Simulation summary

1. Ba2SSeTe2 (P1), +2.4% (001) biaxial strain: vdW-DF volume 40.4 Å3/atom
2. C3Nb2V (P-3m1): PET-OMAD-S (machine-learned potential) volume 10.3 Å3/atom
3. SrZrN2 (P4/nmm): r²SCAN volume 17.1 Å3/atom
4. Ge2Nb2TaTi (P4mm): PBEsol volume 16.7 Å3/atom
5. Ge2Mg3O8Zn (R-3m): PBEsol volume 10.2 Å3/atom
6. HfZr3N (Pm-3m): PET-OMAD-S (machine-learned potential) volume 18.2 Å3/atom
7. CoPt7 (I4/mmm): r²SCAN volume 14.9 Å3/atom
8. Rh2PdZn3 (P4/mmm), +1% biaxial strain in the (100) plane: vdW-DF2 volume 15.5 Å3/atom
9. V3Au2 (I4/mmm): HSE06 volume 14.7 Å3/atom
10. Al3CuNiPt (P3m1), ε_[1-100] = +1.2%, uniaxial: r2SCAN+rVV10 volume 13.0 Å3/atom
11. CdHgSe3TeZn2 (P1): PET-MAD-S 1.6 (machine-learned potential) volume 27.2 Å3/atom
12. A-lanthanum(III) oxide, +2.4% (10-10) biaxial strain: PBEsol volume 16.3 Å3/atom [observed: unstrained La2O3 (Ia-3): volume 18.62 Å³/atom (diffraction)]